r²SCAN+U run on CsMnBr4 (space group C2221) finished: formation enthalpy = -1.25 eV per atom
DFT (PBE) run on 12R-Ba4CeMn3O12 finished: formation enthalpy = -2.53 eV per atom
optB86b-vdW run on lutetium oxychloride (space group Pmmn) finished: mean atomic volume = 20.8 Å³ per atom
r²SCAN+U run on Lu3CrO6 (space group R-3) finished: ρ = 8.77 g/cc, energy relative to the most stable decomposition products = 9 meV/atom
r²SCAN+rVV10 run on corundum-type rhodium sesquioxide finished: mean atomic volume = 10.5 Å³ per atom
PBEsol+U+V (U and V by linear response) run on BaReO3 (space group Pm-3m), element: Re finished: maximum atomic moment m_max within PBEsol+U+V = 1.33 μ_B
r2SCAN meta-GGA run on thallium(I) iodide (space group P63/mmc) finished: mean atomic volume = 43.7 Å³ per atom; vs experiment: TlI (Pm-3m): volume = 36.99 Å³/atom (diffraction)
HSE06 hybrid DFT run on Na3Lu4AgO8 (space group R-3m) finished: calculated E_gap = 3.71 eV
DFT (PBE) run on La3TiSb5 (space group P63/mcm) finished: mean atomic volume = 28.0 Å³ per atom
r2SCAN meta-GGA run on Rb3La2AuO4 (space group R-3m) finished: K_0 = 57 GPa
r2SCAN meta-GGA run on Ba2SrWO6 (space group C2/m) finished: calculated E_g^dir = 3.46 eV
r²SCAN+U run on vanadium(III) oxide (space group Pbcn) finished: ρ = 5.06 g/cc; vs experiment: V2O3 (R-3c): density = 4.87 g/cm³ (293 K)
r²SCAN+U run on manganese difluoride (space group Fm-3m) finished: largest site-resolved magnetic moment = 4.40 μ_B, volume magnetization μ_0M = 0.00 T, energy advantage of parallel spin alignment over the best alternative arrangement = -7 meV per magnetic atom; vs experiment: MnF2 (P42/mnm): ordered moment = 5.04 μB (for Mn, the spin part alone, by magnetic x-ray diffraction)
r²SCAN+U run on ScZr2V2F15 (space group R3c) (remark: the magnetic order is undecided) finished: largest site-resolved magnetic moment = 2.25 μ_B, volume magnetization μ_0M = 0.00 T, energy advantage of parallel spin alignment over the best alternative arrangement = -1.6 meV per magnetic atom
HSE06 hybrid DFT run on cadmoindite (cadmium indium sulfide) finished: calculated E_g^dir = 2.36 eV, ρ = 4.82 g/cc, energy relative to the most stable decomposition products = -32 meV/atom; vs experiment: smallest direct gap = 2.62 eV (300 K, absorption), density = 4.93 g/cm³ (spinel)
HSE06 hybrid DFT run on CsRuO3 (space group P63/mmc) finished: largest site-resolved magnetic moment = 1.46 μ_B, volume magnetization μ_0M = 0.00 T